Simulation summary

Q: What does perturbation theory (r2SCAN) give for CuMg2InSe4 (space group I-42m) (temperature: 600, bands: hse06, carriers: holes, doping: 19)?
A: The electronic permittivity, as AMSET was given it is 6.4.

Task: estimate the AMSET without the carriers' screening of phonons (r2SCAN's bands fitted to HSE06's, with spin-orbit coupling) result for BeZnSi2P4 (space group I-4).
Answer: share of polar phonons in the pure crystal's scattering of electrons at 600 K 86 %, ratio of the best axis's peak power factor with electrons at 600 K by AMSET to the worst axis's at that doping 1.2, peak power factor with electrons at 600 K by AMSET along the best axis 61.0 μW/(cm K²), conductivity with 10¹⁹ electrons per cm³ at 600 K by AMSET 161 S/cm and mobility with 10¹⁹ electrons per cm³ at 600 K by AMSET 101 cm²/(V s)

Task: estimate the DFT (r2SCAN) result for Cu6MnTaSe8 (space group F-43m).
Answer: largest atomic moment 2.92 μB, magnetisation 0.00 T and lead of parallel spins over the best other order -30 meV per magnetic atom

Task: estimate the DFT (r2SCAN) result for the (100) surface of CaNi5Si2 (space group Immm) (no spin).
Answer: surface energy 1.7 J/m2

Q: What does DFT (r2SCAN) give for hexagonal dilithium peroxide?
A: The density is 2.39 g/cm³, the energy above competing phases is -34 meV/atom and the cohesive energy is 3.74 eV/atom.
Experiment gives it a density of 2.31 g/cm³.

Q: What does anisotropic Eliashberg theory in r2SCAN give for HfZrN2 (space group P4/mmm)?
A: The superconducting temperature by anisotropic Eliashberg theory in r2SCAN is 14.2 K.

Q: What does r2SCAN+U give for FeSb3(PO4)6 (space group R3)?
A: The volume is 13 Å³/atom.

Task: estimate the DFT (r2SCAN) result for Hg4GeS6 (space group Cc).
Answer: density 6.64 g/cm³, energy above competing phases 23 meV/atom and cohesive energy 2.38 eV/atom
Experiment gives Hg4GeS6 (Cc) a density of 6.92 g/cm³ (low-temperature, monoclinic, X-ray density).

Task: estimate the r2SCAN+rVV10 result for Sr10Sb4O3 (space group I4/mmm).
Answer: shear modulus 27 GPa and Young's modulus 68 GPa

Task: estimate the DFT (r2SCAN) result for Ga2SiS (space group I-42d) (carriers: holes, per-atom: 0.05).
Answer: superconducting temperature with 0.05 holes per atom in r2SCAN 4.8 K, superconducting temperature by anisotropic theory with 0.05 holes per atom in r2SCAN 4.9 K, electron-phonon coupling λ with 0.05 holes per atom in r2SCAN 0.64 and logarithmic mean energy of the phonons that couple with 0.05 holes per atom in r2SCAN 17.5 meV

Q: What does DFT (r2SCAN) give for Hf5ZrN5 (space group C2/m)?
A: The volume is 13 Å³/atom.

Q: What does hybrid DFT (HSE06) give for GaAl2P3 (space group Cc)?
A: The calculated least direct gap is 2.63 eV.

Task: estimate the hybrid DFT (HSE06) result for corundum-type dithallium trioxide.
Answer: volume 14 Å³/atom
Experiment gives Tl2O3 (Ia-3) a volume of 14.61 Å³/atom (diffraction).

Task: estimate the r2SCAN+U result for popovite (Cu5O2(AsO4)2) (remark: with a line 82% as strong at 819 cm⁻¹).
Answer: frequency of the strongest infrared line 746 cm⁻¹

Q: What does r2SCAN+rVV10 give for the (103) facet of TlEr3Te2 (space group Immm)?
A: The work function is 3.6 eV.

Q: What does r2SCAN+rVV10 give for the (110) facet of Zn2SeS (space group P-4m2)?
A: The surface energy is 0.8 J/m2.